{"compound": "Bi", "space_group": "No. 229", "experimental value": "Bi (R-3m): bulk modulus 30 GPa", "method": "DFT-LDA", "bulk modulus [GPa]": 62}
{"compound": "cubic NNb", "experimental value": "bulk modulus 292 GPa (single crystal, from measured single-crystal elastic constants)", "method": "AM05", "bulk modulus [GPa]": 335}
{"compound": "InN", "space_group": "No. 187", "system": "at 3 GPa", "experimental value": "InN (wurtzite, P63mc) at ambient pressure: bulk modulus 126 GPa", "method": "GFN1-xTB (tight binding)", "bulk modulus [GPa]": 123}
{"compound": "C4Hf3Zr", "space_group": "No. 221", "method": "DFT (PBEsol)", "bulk modulus [GPa]": 251}